{"formula": "In4Se3S", "sg": "P3m1", "case": "neutral Se vacancy (site 3 of 3), 32-atom cell", "xc": "HSE06@PBE", "theoretical widest DOS gap near the Fermi level EF [eV]": 0.828, "theoretical energy separation between the highest filled and lowest empty states [eV]": 0.828}
{"formula": "Ga2CuLiSe4", "sg": "I-4", "case": "Ge dopant on a Ga site (site 2 of 2), 1 of 8 replaced", "xc": "optB88-vdW", "theoretical widest DOS gap near the Fermi level EF [eV]": 0.219, "theoretical energy separation between the highest filled and lowest empty states [eV]": 0.000}
{"formula": "WSSe", "sg": "P-6m2", "xc": "PBE0@PBE", "theoretical widest DOS gap near the Fermi level EF [eV]": 2.005, "theoretical energy separation between the highest filled and lowest empty states [eV]": 2.005, "expt.": "WSSe (P3m1): optical gap = 1.9 eV (film, 1 layer, 0 K, photoluminescence)"}
{"formula": "2H-copper scandium oxide", "case": "neutral O vacancy defect, 32-atom host supercell", "xc": "B3LYP", "theoretical widest DOS gap near the Fermi level EF [eV]": 2.979, "theoretical energy separation between the highest filled and lowest empty states [eV]": 2.979, "expt.": "undoped CuScO2 (3-layer polytype, R-3m): optical gap = 3.88 eV (powder, UV-vis absorption spectra)"}
{"formula": "Pb2ScNbO6", "sg": "Amm2", "case": "neutral O vacancy (next to 1 Nb), 30-atom cell", "xc": "PBEsol", "theoretical widest DOS gap near the Fermi level EF [eV]": 1.515, "theoretical energy separation between the highest filled and lowest empty states [eV]": 0.166, "expt.": "undoped Pb2ScNbO6 (alloy, Pm-3m): band gap = 3.2 eV (optical absorption edge)"}
{"formula": "α-silicon nitride", "sg": "P31c", "xc": "PBE", "theoretical widest DOS gap near the Fermi level EF [eV]": 4.726, "theoretical energy separation between the highest filled and lowest empty states [eV]": 4.726, "expt.": "optical gap = 5.6 eV (powder, diffuse reflectance edge)"}
{"formula": "AlBNP", "sg": "P3m1", "xc": "PBE+D3", "theoretical widest DOS gap near the Fermi level EF [eV]": 0.486, "theoretical energy separation between the highest filled and lowest empty states [eV]": 0.486}
{"formula": "orthorhombic cadmium diphosphide", "xc": "r2SCAN", "remark": "doubtful: the k-points may have missed a band edge, or a crossing of bands", "theoretical widest DOS gap near the Fermi level EF [eV]": 1.755, "theoretical energy separation between the highest filled and lowest empty states [eV]": 1.755, "expt.": "CdP2 (phase not stated): band gap = 1.93 eV (approximate)"}
{"formula": "ordered Mg0.5Zn0.5O", "sg": "C2/m", "case": "neutral Mg antisite on the Zn site, 32-atom host supercell", "xc": "HSE06@PBE", "theoretical widest DOS gap near the Fermi level EF [eV]": 3.990, "theoretical energy separation between the highest filled and lowest empty states [eV]": 3.990, "expt.": "Mg0.5Zn0.5O (alloy): band gap = 4.5 eV (film, metastable solid solution)"}
{"formula": "ordered Mg0.25Cd0.75O", "sg": "Amm2", "case": "Ag dopant on a Mg site, 1 of 4 replaced", "xc": "HSE06@PBE", "theoretical widest DOS gap near the Fermi level EF [eV]": 1.207, "theoretical energy separation between the highest filled and lowest empty states [eV]": 1.207, "net spin magnetisation per cell [μB]": 0.994, "largest local magnetic moment (spin contribution) [μB]": 0.297}
{"formula": "ordered In0.5Al0.5P", "sg": "P3m1", "case": "Ga dopant on an Al site, 1 of 9 replaced", "xc": "HSE06@PBE", "theoretical widest DOS gap near the Fermi level EF [eV]": 2.165, "theoretical energy separation between the highest filled and lowest empty states [eV]": 2.165, "expt.": "In0.5Al0.5P (alloy, F-43m): smallest direct gap = 2.69 eV (film, 5 K)"}
{"formula": "Suzuki phase CdNa6Cl8", "case": "neutral native Na interstitial, 30-atom host supercell", "xc": "HSE06", "theoretical widest DOS gap near the Fermi level EF [eV]": 3.638, "theoretical energy separation between the highest filled and lowest empty states [eV]": 0.676, "largest local magnetic moment (spin contribution) [μB]": 0.374}
{"formula": "ordered Mg0.75Zn0.25O", "sg": "P4/mmm", "case": "N dopant on an O site (site 3 of 3), +1.6% biaxial strain in the (001) plane, 1/16 doping", "xc": "RPBE", "remark": "doubtful: the moment doesn't fit the electron count, so bands are partly filled on this k-mesh", "theoretical widest DOS gap near the Fermi level EF [eV]": 1.736, "theoretical energy separation between the highest filled and lowest empty states [eV]": 0.000}
{"formula": "Al2AsSb", "sg": "P1", "case": "neutral As-on-Sb antisite (site 3 of 3), 24-atom cell", "xc": "LAK", "theoretical widest DOS gap near the Fermi level EF [eV]": 1.563, "theoretical energy separation between the highest filled and lowest empty states [eV]": 1.563}
{"formula": "In4AsP3", "sg": "P-43m", "xc": "PBE0", "theoretical widest DOS gap near the Fermi level EF [eV]": 1.513, "theoretical energy separation between the highest filled and lowest empty states [eV]": 1.513}
{"formula": "Sn3Ge4Si3", "sg": "Cm", "xc": "HSEsol", "theoretical widest DOS gap near the Fermi level EF [eV]": 0.808, "theoretical energy separation between the highest filled and lowest empty states [eV]": 0.808}